DFT results

1. MoO3 (space group C2/c): LDA energy of formation -2.2 eV/atom; vs measured: MoO3 (molybdite, Pnma): formation enthalpy -745.2 kJ/mol (298 K)
2. Ag1 Mg1 Na1 O4 Si1 (space group Pc, No. 7): r²SCAN energy of formation -2.3 eV/atom
3. Hf5 N8 Rb1 Sc2 (space group R-3m, No. 166): r²SCAN energy of formation -1.9 eV/atom
4. CsBa6ScRu4O18 (space group P-3m1): r²SCAN+rVV10 energy of formation -2.4 eV/atom
5. Ge3 Li6 Pt8 Rh4 Si3 (space group P-3m1, No. 164): r²SCAN+rVV10 energy of formation -0.5 eV/atom
6. Ge1 Hf1 Te1 (space group P4/nmm, No. 129): r²SCAN energy of formation -0.8 eV/atom
7. Fe4CoAs2Se2 (space group Cm): r²SCAN energy of formation -0.1 eV/atom
8. Ge1 Pt4 (space group Cmmm, No. 65): r²SCAN energy of formation -0.2 eV/atom
9. Cu3 Na1 O12 Ti4 (space group P-1, No. 2): r²SCAN energy of formation -2.3 eV/atom
10. Al1 Ga1 Mo1 (space group Cmcm, No. 63): r²SCAN+rVV10 energy of formation -0.2 eV/atom
11. L12 Cu3Au: r²SCAN energy of formation 0.0 eV/atom; vs measured: formation enthalpy -29 kJ/mol (320 K)
12. Ba2 Cu3 O6 Tm1 (space group P4/mmm, No. 123): r²SCAN energy of formation -2.2 eV/atom